Calculated properties

formula & symmetry & case & theory & result & experiment \\
\hline
TeO3 & R-3c & - & r2SCAN & unit cell dimension a 4.944 Å; lattice constant c 13.08 Å & a = 4.896, c = 13.022 Å (diffraction) \\
Cr3Si-type Nb3Si & - & Au-on-Si substitution (Au_Si), 1/8 substitution & r2SCAN & unit cell dimension a 5.117 Å; average of the 12 shortest interatomic distances from the doping site 2.927 Å; relative variation of the volume per atom 1.060 % & - \\